{"compound": "Y2PtSn", "space_group": "Fm-3m", "method": "r²SCAN", "modulus of rigidity (G) [GPa]": 22, "Young's modulus E [GPa]": 61}
{"compound": "intermetallic Zr3Cu2Zn", "space_group": "Fd-3m", "method": "r²SCAN", "modulus of rigidity (G) [GPa]": 39, "Young's modulus E [GPa]": 105}
{"compound": "yttrium nickel germanide YNi3Ge2", "space_group": "P6/mmm", "method": "r²SCAN", "modulus of rigidity (G) [GPa]": 71, "Young's modulus E [GPa]": 183}
{"compound": "silver zinc aluminum sulfide AgZn2AlS4", "space_group": "I-42m", "method": "r²SCAN", "modulus of rigidity (G) [GPa]": 28, "Young's modulus E [GPa]": 75}
{"compound": "ordered ZnTe0.2Se0.8", "space_group": "I-4", "method": "r²SCAN+rVV10", "modulus of rigidity (G) [GPa]": 29, "Young's modulus E [GPa]": 75}
{"compound": "Sc4Te3S2", "space_group": "C2/m", "method": "r²SCAN", "modulus of rigidity (G) [GPa]": 34, "Young's modulus E [GPa]": 84}
{"compound": "intermetallic BaPdTl3", "space_group": "I4mm", "method": "r²SCAN", "modulus of rigidity (G) [GPa]": 12, "Young's modulus E [GPa]": 34}
{"compound": "scandium telluride Sc3Te", "space_group": "Cmcm", "method": "r²SCAN+rVV10", "modulus of rigidity (G) [GPa]": 42, "Young's modulus E [GPa]": 105}
{"compound": "B6P", "space_group": "R-3m", "method": "r²SCAN+rVV10", "modulus of rigidity (G) [GPa]": 203, "Young's modulus E [GPa]": 460, "experimental value": "shear modulus 205 GPa (polycrystal, derived from nanoindentation modulus and X-ray bulk modulus), Young's modulus 454 GPa (polycrystal, nanoindentation)"}
{"compound": "C14 Laves phase Fe2Ti", "method": "r²SCAN", "modulus of rigidity (G) [GPa]": 87, "Young's modulus E [GPa]": 218}
{"compound": "CrNi3Sb4", "space_group": "P-3m1", "method": "r²SCAN", "modulus of rigidity (G) [GPa]": 53, "Young's modulus E [GPa]": 137}
{"compound": "aluminum selenide Al2Se3", "space_group": "Cc", "method": "r²SCAN", "modulus of rigidity (G) [GPa]": 23, "Young's modulus E [GPa]": 56}